Task: estimate the PBE result for W$_2$TiRuO$_8$ (tungsten titanium ruthenium oxide) (Pm) ((001)-plane biaxial strain: +1%).
Answer: cell volume per atom 11.2 Å³ per atom

Q: What does PBE give for Co$_2$Cu$_3$ intermetallic (R$\bar{3}$m) ((0001)-plane biaxial strain: +1%)?
A: The electronic DOS in a window of about ±0.2 eV centered on the Fermi energy is 0.879 states/eV per atom, the electron spin polarization in an energy window around E$_F$ is -61.83 %, the largest local spin magnetic moment μ$_{spin}$ is 1.672 Bohr magnetons, the energy difference ΔE with respect to the unstrained lattice is 2.648 meV per atom and the mean in-plane normal stress in the tension-positive convention is 3.517 GPa.

Task: estimate the EAM (force field) result for PtCu$_2$Co$_2$ intermetallic (R3m).
Answer: G$_{VRH}$ 50.28 GPa, Young's modulus (Voigt–Reuss–Hill average) 135.8 GPa, C11 239.5 GPa, C12 120.6 GPa, C13 95.14 GPa and C33 257.9 GPa

Experimentally, unstrained MgO (rock salt, Fm-3m) has a Poisson's ratio of 0.18 (293 K).
Q: What does LDA give for MgO (magnesium oxide) (P4$_2$/mnm) (lattice fixed to that of ZnO)?
A: The C33 is 227.3 GPa, the C44 is 43.51 GPa and the Poisson's ratio (Voigt–Reuss–Hill average) is 0.367.

Task: estimate the SevenNet-l3i5 (machine-learned potential) result for Rb3K3Au2O2 (P-4m2) (+1.2% uniaxial strain along [110]).
Answer: energy difference ΔE with respect to the unstrained lattice 0.334 meV per atom and σ$_{uniaxial}$ (tensile > 0) 0.274 GPa

Task: estimate the SevenNet-0 (machine-learned potential) result for tetragonal tantalum (P4$_2$/mnm) ((001)-plane biaxial strain: +0.5%).
Answer: energy difference ΔE with respect to the unstrained lattice 0.547 meV per atom and mean in-plane normal stress in the tension-positive convention 0.894 GPa

Q: What does r²SCAN give for C1 Ge1 Si6 (R3) ((0001)-plane biaxial strain: -3%)?
A: The strain perpendicular to the (0001) plane is 2.547 %.

As measured, Ag3Sn (Pmmn) has a volume of 18.49 Å³/atom (diffraction).
Q: What does WC give for Ag$_3$Sn intermetallic (Pm$\bar{3}$m)?
A: The cell volume per atom is 18.3 Å³ per atom.